Computed values

ordered Sn₀.₂Si₀.₃Ge₀.₅ [R3m] was studied in AM05 (remark: doubtful: it includes the strain energy of another functional's geometry), where its formation enthalpy equals 0.1 eV per atom.
K2CdBr4 [C2/m] was studied in HSE06, where its formation enthalpy equals -1.5 eV per atom.
the tungsten tantalum nitride W₃TaN₄ [Pm] was studied in r²SCAN, where its formation enthalpy equals -0.3 eV per atom.
Measurements on AgInTe2 (I-42d) find a formation enthalpy of -123 kJ/mol. Within r²SCAN+D3(BJ), chalcopyrite AgInTe₂ is found to have a formation enthalpy of -0.3 eV per atom.
intermetallic PtRhCu₂ [Fm-3m] was studied in r²SCAN, where its formation enthalpy equals 0.0 eV per atom.
Within MACE-MPA-0 (machine-learned potential), the barium palladium oxide BaPdO₃ [P6₃/mmc] is found to have a formation enthalpy of -1.5 eV per atom.
the beryllium magnesium oxide BeMg₂O₃ [Imm2] was studied in r²SCAN, where its formation enthalpy equals -2.8 eV per atom.
the copper cobalt sulfide CuCoS₂ [P2₁/m] was studied in HSE06 (remark: doubtful), where its formation enthalpy equals -0.5 eV per atom.
Ti₃NbCN₃ [Pmm2] was studied in TM (remark: doubtful: it includes the strain energy of another functional's geometry), where its formation enthalpy equals -1.5 eV per atom.
the niobium nickel silicide NbNiSi [P4/nmm] was studied in r²SCAN, where its formation enthalpy equals -0.7 eV per atom.
the scandium platinum phosphide ScPtP [P-6m2] was studied in HSE06, where its formation enthalpy equals -1.4 eV per atom.
Within LDA, KGeSb [P3m1] is found to have a formation enthalpy of -0.3 eV per atom.
intermetallic Hf₂MoPt [Fm-3m] was studied in SevenNet-l3i5 (machine-learned potential), where its formation enthalpy equals -0.7 eV per atom.
Within PET-MAD-S 1.6 (machine-learned potential), intermetallic LiSr₂CuBi₂ [P-6m2] is found to have a formation enthalpy of -0.8 eV per atom.
In3Ga2PAs4 [Imm2] was studied in r²SCAN+SOC, where its formation enthalpy equals -0.4 eV per atom.
Within HSE06, the potassium indium iodide K₂InI₅ [C2] is found to have a formation enthalpy of -1.2 eV per atom.
the aluminum gallium selenide AlGaSe₃ [Cc] was studied in GGA-PBEsol, where its formation enthalpy equals -0.7 eV per atom.
Within HSE06+D3(BJ), Ba₂AsPS₆ [R3] is found to have a formation enthalpy of -1.3 eV per atom.
Within LDA, the lutetium aluminum niobium oxide LuAlNb₂O₈ [Cm] (remark: doubtful: it includes the strain energy of another functional's geometry) is found to have a formation enthalpy of -3.3 eV per atom.
intermetallic Ti₄IrZn [P4/mmm] was studied in r²SCAN+SOC, where its formation enthalpy equals -0.5 eV per atom.
Within AM05, LaTeF [R-3m] (remark: doubtful: it includes the strain energy of another functional's geometry) is found to have a formation enthalpy of -2.6 eV per atom.
Within rev-vdW-DF2, NaTlCdSe2 [C2/m] (remark: doubtful: it includes the strain energy of another functional's geometry) is found to have a formation enthalpy of -0.7 eV per atom.
ordered Na₂Se₀.₇₅S₀.₂₅ [Pm-3m] was studied in GGA-PBEsol, where its formation enthalpy equals -1.0 eV per atom.
ordered Sr₀.₅Ca₀.₅Br [R-3m] was studied in r²SCAN, where its formation enthalpy equals -1.7 eV per atom.
intermetallic TaAgCu₄ [F-43m] was studied in MS1, where its formation enthalpy equals 0.1 eV per atom.
Ga₃AlN₂P₂ [R3m] was studied in MS-B86bl (remark: doubtful: it includes the strain energy of another functional's geometry), where its formation enthalpy equals -0.2 eV per atom.
Within r²SCAN, intermetallic Au₂PdCuIn₂ [P-4m2] is found to have a formation enthalpy of -0.2 eV per atom.
the calcium nickel boride CaNi₃B [P4mm] was studied in GGA-PBEsol, where its formation enthalpy equals -0.2 eV per atom.
intermetallic W₂CoNi [Pmm2] was studied in SevenNet-l3i5 (machine-learned potential), where its formation enthalpy equals 0.0 eV per atom.
Within PET-OMAD-S (machine-learned potential), the magnesium yttrium zirconium carbide MgYZr₂C [P4/mmm] is found to have a formation enthalpy of -0.3 eV per atom.
Hf₄GaPC₂ [P-6m2] was studied in GGA-PBEsol, where its formation enthalpy equals -1.0 eV per atom.
In experiments on MoCo3 (P63/mmc), the formation enthalpy is -21.2 kJ/mol (298 K, solid-electrolyte emf data). D019 MoCo₃ was studied in LDA (remark: doubtful: it includes the strain energy of another functional's geometry), where its formation enthalpy equals -0.1 eV per atom.